First-principles data

Task: estimate the r2SCAN result for MnP-type PdSi (Pnma).
Answer: volume per atom 14.8 Å³/atom
Measurements on PdSi (Pnma) find a volume of 14.65 Å³/atom (diffraction).

Q: What does MACE-MPA-0 (machine-learned potential) give for Ag2AlInSTe3 (P1)?
A: The volume per atom is 30.7 Å³/atom.

Q: What does HSE06 give for ZrNb4 (C2/m)?
A: The volume per atom is 18.8 Å³/atom.

Q: What does r²SCAN+D3(BJ) give for C12H6N2O2S (P21/c) (at 2 GPa)?
A: The volume per atom is 9.6 Å³/atom.
In the lab, C12H6N2O2S (P21/c) at ambient pressure shows a volume of 10.99 Å³/atom (120 K, diffraction).

Task: estimate the vdW-DF3-opt2 result for Cr2C (I4/mcm).
Answer: volume per atom 8.9 Å³/atom

Task: estimate the PBEsol result for HfTi3O8 (Cm) (-1% biaxial strain in the (001) plane).
Answer: volume per atom 11.9 Å³/atom

Task: estimate the r²SCAN+D3(BJ) result for InAlPAs (P3m1) (-3% uniaxial strain along [1-100]).
Answer: volume per atom 23.5 Å³/atom

Task: estimate the MACE-MPA-0 (machine-learned potential) result for stannite Cu2MnSnS4 (I-42m) (+0.5% uniaxial strain along [001]).
Answer: volume per atom 20.6 Å³/atom

Task: estimate the r2SCAN result for RbNaAg2Se2 (C2/m).
Answer: volume per atom 34.0 Å³/atom

Task: estimate the r²SCAN+D3(BJ) result for rock-salt HgO (Fm-3m).
Answer: volume per atom 14.3 Å³/atom
When HgO (Imm2) is measured, the volume is 16.13 Å³/atom (diffraction).

Q: What does SevenNet-0 (machine-learned potential) give for InSbP2O8 (C2/m)?
A: The volume per atom is 15.1 Å³/atom.

Task: estimate the PBEsol result for BaLaMnRuO6 (I-4) (remark: doubtful: a missing or small moment may come from starting with too little spin, or none).
Answer: volume per atom 11.9 Å³/atom

Q: What does r2SCAN give for Nb2RuCo3 (R-3m) (-1.5% biaxial strain in the (0001) plane)?
A: The volume per atom is 13.0 Å³/atom.

Q: What does r2SCAN give for Nb5Ni (Cmmm) (-2% uniaxial strain along [001])?
A: The volume per atom is 16.6 Å³/atom.
As measured, unstrained Nb5Ni (Fd-3m) has a volume of 16.44 Å³/atom (diffraction).

Q: What does LDA give for FeCo2In (P4/mmm)?
A: The volume per atom is 12.3 Å³/atom.
Measurements on FeCo2In (Fm-3m) find a volume of 11.67 Å³/atom (diffraction).

Q: What does PBEsol give for chalcopyrite-type CuPN2?
A: The volume per atom is 9.5 Å³/atom.

Task: estimate the MACE-MPA-0 (machine-learned potential) result for Cr2MoVN4 (P-6m2) (-2.25% biaxial strain in the (0001) plane).
Answer: volume per atom 8.7 Å³/atom

Q: What does HSE06 give for Sc6HfZrO2 (Cm)?
A: The volume per atom is 19.2 Å³/atom.

Task: estimate the CAM-B3LYP result for ScNi2TaO6 (R3).
Answer: volume per atom 10.9 Å³/atom

Task: estimate the r2SCAN result for Li2HgSiSe4 (Aem2).
Answer: volume per atom 24.4 Å³/atom

Task: estimate the r²SCAN+D4 result for C5H3ClN2O2 (P1) (at 2 GPa).
Answer: volume per atom 10.2 Å³/atom
Experiment gives C5H3ClN2O2 (P1) at ambient pressure a volume of 11.50 Å³/atom (100 K, diffraction).

Q: What does rVV10 give for C7H8N4S (P21) (-2% biaxial strain in the (001) plane) (remark: doubtful: the cell isn't fully relaxed)?
A: The volume per atom is 9.7 Å³/atom.
Experiment gives unstrained C7H8N4S (P21) a volume of 10.49 Å³/atom (296 K, diffraction).

Task: estimate the vdW-DF2 result for Si2HCl5 (P21/c) (at 1 GPa).
Answer: volume per atom 24.4 Å³/atom

Q: What does SevenNet-0 (machine-learned potential) give for CaMoF6 (Fm-3m)?
A: The volume per atom is 19.5 Å³/atom.

Task: estimate the PBEsol result for zinc-blende IrN.
Answer: volume per atom 12.1 Å³/atom

Q: What does r²SCAN-L give for Mg4Pb (P-3m1)?
A: The volume per atom is 24.0 Å³/atom.

Q: What does MACE-MPA-0+D3(BJ) (machine-learned potential) give for Kr (Fm-3m) (at 8 GPa)?
A: The volume per atom is 21.0 Å³/atom.

Q: What does PBEsol give for Sc6WO12 (R-3) (at 3 GPa)?
A: The volume per atom is 11.1 Å³/atom.
When Sc6WO12 (R-3) at ambient pressure is measured, the volume is 11.66 Å³/atom (diffraction).

Task: estimate the r²SCAN+rVV10 result for ZnSe (I4/mmm).
Answer: volume per atom 22.4 Å³/atom
Experiment gives ZnSe (F-43m) a volume of 22.76 Å³/atom (diffraction).

Task: estimate the HSE06 result for MgHg2Pb2Te5 (Imm2).
Answer: volume per atom 39.6 Å³/atom

Task: estimate the N12 result for CuAlO2 (I-42d).
Answer: volume per atom 10.7 Å³/atom
In the lab, CuAlO2 (R-3m) shows a volume of 10.04 Å³/atom (diffraction).

Q: What does SevenNet-0 (machine-learned potential) give for Ru (+0.75% uniaxial strain along [11-20])?
A: The volume per atom is 14.0 Å³/atom.
Experiment gives unstrained Ru (P63/mmc) a volume of 13.57 Å³/atom (diffraction).